DFT results

Formula & Space group & Case & experiment & Theory & Remark & Result \\
\hline
2H-CuGaO2 & P63/mmc & - & CuGaO2 (R-3m): volume = 11.32 Å³/atom (diffraction) & PET-OMAD-S (machine-learned potential) & - & V/N 10.9 Å3/atom \\
SnMoS$_{3}$Se & P3m1 & pressurized to 3 GPa & - & rVV10 & - & lattice constant a 3.537 angstrom; unit-cell parameter c 11.41 angstrom; density 5.235 g/cm3; ⟨d$_{NN}$⟩ 2.542 angstrom; shortest S nearest-neighbour distance 2.487 angstrom; first-shell S bond distance (max.) 2.561 angstrom \\
CuAl2-type Ta$_{2}$Ni & - & - & - & SevenNet-l3i5 (machine-learned potential) & - & formation energy per atom -0.25 eV atom⁻¹ \\
GeSiO4 & P321 & - & - & revPBE+D3(BJ) & - & V/N 16.5 Å3/atom \\
CaCu5-type LaCo$_{5}$ & - & - & volume = 14.96 Å³/atom (diffraction) & CHGNet 0.3.0 (machine-learned potential) & - & V/N 14.5 Å3/atom \\
GeSi$_{2}$O$_{6}$ & C222 & uniaxially strained by +0.8% along [001] & - & GLLB-SC & - & calculated energy gap 7.70 eV \\
ordered Si$_{0.5}$Sn$_{0.5}$ & P6$_{3}$/mmc & - & - & MS2 & doubtful: it includes the strain energy of another functional's geometry & energy relative to the Cm phase 88.79 meV atom⁻¹ \\
ordered Sn$_{0.2}$Si$_{0.3}$Ge$_{0.5}$ & Imm2 & biaxial ε$_{∥}$ = -1%, (001) plane & - & DFT (PBE) & - & calculated energy gap 0.00 eV \\
In2AlGaSb4 & P3m1 & - & - & PET-OMAD-S (machine-learned potential) & - & K$_{0}$ 45 GPa \\
Ca2PCl & P3m1 & - & - & DFT-LDA & - & stiffness matrix element C33 82.81 GPa; stiffness matrix element C44 1.59 GPa; Poisson's ratio from the Hill-averaged bulk and shear moduli 0.397 \\
CuInSn$_{2}$ & P$\bar{3}$m1 & - & - & PET-OMat-S (machine-learned potential) & - & lowest zone-center optical phonon frequency (negative if imaginary) 61.54 1/cm \\
trigonal Te & P3$_{1}$21 & biaxial ε$_{∥}$ = +1%, (0001) plane & - & PBE+D3(BJ) & - & lowest zone-center optical phonon frequency (negative if imaginary) 81.05 1/cm \\